According to r2SCAN+rVV10, a (111)-oriented ordered Mg0.5Zn0.5Ag surface (Fm-3m) has a surface energy σ of 1.3 J/m^2.
At the r2SCAN+rVV10 level, NaCSO3F3 (R-3) shows a magnetic moment per atom of 0.0 Bohr magnetons per atom.
According to r2SCAN meta-GGA, the copper ruthenium oxide CuRuO4 (Pnc2) has a ΔEf of -0.8 eV atom⁻¹.
At the r2SCAN meta-GGA level, ordered Mg0.5Cd0.5TiO3 (R3) shows a bulk modulus B0 of 171 GPa.
According to HSE06 hybrid DFT, the yttrium zinc scandium oxide YZn8Sc15O32 (R-3m) has a ΔEf of -3.1 eV atom⁻¹.
At the r2SCAN meta-GGA level, the neodymium indium selenide Nd4InSe3 (I4/mmm) shows a shear modulus of 39 GPa and a Young modulus of 97 GPa.
At the r2SCAN meta-GGA level, the (301) surface of Sc-Nb-Al compound ScNb2Al4 (I4/mmm) shows a surface energy σ of 2.0 J/m^2.
According to r2SCAN meta-GGA, the (112) surface of niobium silicide Nb5Si3 (I4/mcm) has a work function of 3.7 eV.
According to r2SCAN meta-GGA, the (100) surface of tantalum niobium antimonide TaNb6Sb (Pm-3) has a surface energy σ of 2.2 J/m^2.
Experiment gives PtGa2 (Fm-3m) a volume of 17.21 Å³/atom (diffraction). At the r2SCAN meta-GGA level, fluorite-type PtGa2 (Fm-3m) shows a mean atomic volume of 17 Å^3/atom.
In the lab, MnP4 (C2/c) shows a band gap of 0.28 eV (monoclinic 8-layer (8L), single crystal, thermal gap, twice the resistivity activation energy, resistivity vs temperature). According to HSE06 hybrid DFT, 8-MnP4 has a theoretical band gap of 1.6 eV.
At the r2SCAN+U level, the sodium calcium manganese oxide NaCaMnO4 (Cmcm) shows a maximum local magnetic moment of 1.51 μB, a magnetic polarization J of 0.00 T and an energy advantage of parallel spin alignment over the best alternative arrangement of -1 meV per magnetic atom.
At the r2SCAN meta-GGA level, a (111)-oriented CrB-type TaB surface shows a surface energy σ of 3.3 J/m^2.
According to r2SCAN+rVV10, the cesium magnesium tin phosphide Cs2Mg3SnP4 (Ibam) has a bulk modulus B0 of 29 GPa.
According to r2SCAN meta-GGA, an interstitial H atom (H_i) in hafnium zirconium nitride HfZr2N4 (Cmcm) has an excess volume of the cell with one added H atom over the pristine cell of 0.7 Å^3 and a difference in total cell magnetic moment (with minus without one interstitial H atom) of 0.00 μB.
In experiments on Ba2Nb5O9 (P4/mmm), the volume is 13.29 Å³/atom (diffraction). According to r2SCAN meta-GGA, the barium niobium oxide Ba2Nb5O9 (P4/mmm) has a mean atomic volume of 13 Å^3/atom.